Simulation summary

Ge4SeTe3 (Pmc21)
functional: HSE06
calculated bandgap: 0.69 eV

orthorhombic AlVO4 (aluminium vanadate) (Cmcm, no. 63)
functional: PBEsol
V/N: 10.8 Å^3/atom

monoclinic CrTiP8 (C2, no. 5)
functional: PBEsol
net spin moment: 0.03 μB per atom

NpRh2Ge2 (I4/mmm), +1% biaxial strain in the (110) plane
functional: HSE06
calculated bandgap: 0.00 eV

orthorhombic tridymite (silicon dioxide) (C222_1, no. 20), (010) in-plane biaxial strain of +0.8%
functional: MACE-MPA-0 (machine-learned potential)
V/N: 16.0 Å^3/atom
experiment: unstrained SiO2 (C2221): volume = 15.08 Å³/atom (diffraction)

cubic InNbF3 (Pm-3m, no. 221)
functional: PET-MAD-S 1.6 (machine-learned potential)
V/N: 16.4 Å^3/atom

BaSrNb4O12 (P2/m), +1.2% biaxial strain in the (100) plane
functional: LAK
calculated bandgap: 3.12 eV
experiment: unstrained Sr0.5Ba0.5Nb2O6 (tetragonal tungsten bronze, P4bm): band gap = 3.26 eV (ceramic, spectroscopic ellipsometry)

rhombohedral GaHf2N (R3m, no. 160)
functional: TM
calculated bandgap: 0.00 eV